Calculated properties

Calculations on GeCo [Pm3̄m] with PW91 yield a V/N of 12.6 Å³/atom.

Calculations on Mg₂CdPAs [P3m1] ((0001) in-plane biaxial strain of +1.2%) with r2SCAN+D4 yield a calculated minimum direct energy gap of 1.001 eV.

Calculations on RuFeGa2 [P4/mmm] (at 6 GPa) with PBE (remark: doubtful) yield a magnetic moment of 0.26 μB/atom.

With PET-OMAD-S (machine-learned potential), we obtain for Ba₂ZnTeO₆ [Fm3̄m] (under biaxial strain of +2% in the (001) plane, other dimensions fixed) a lowest optical-branch frequency at the BZ center (negative for an imaginary mode) of 32.05 1/cm.

Calculations on a sheet of WSeTe with PBEsol yield an ionization potential (IP) of 4.85 eV.

Calculations on beta-gallium telluride with LDA yield a V/N of 28.7 Å³/atom. When GaTe (C2/m) is measured, the volume is 29.94 Å³/atom (diffraction).

Calculations on LaLuAl2O6 [P-3m1] with r2SCAN yield an electron effective mass m* of 0.40 m_0.

Calculations on MnFePtPd [Pmmm] with r2SCAN+rVV10 yield a magnetic moment of 0.00 μB/atom.